crystal, symmetry, case, measured, theory, remark, magnetization M [μB/atom]
Mo2ReS6, P3m1, at 1 GPa, -, r2SCAN+rVV10, doubtful, 0.11
Eu3ReC7, Cmcm, -, -, PBE+U, -, 1.92
Na2LiNi3O6, P-1, -1.5% biaxial strain in the (010) plane, -, RPBE, -, 0.25
AlB2-type HoB2, -, -, "net moment 3 μB/atom (in a field of 5 T, at 2 K, by magnetisation, on a single crystal)", WC, -, 1.27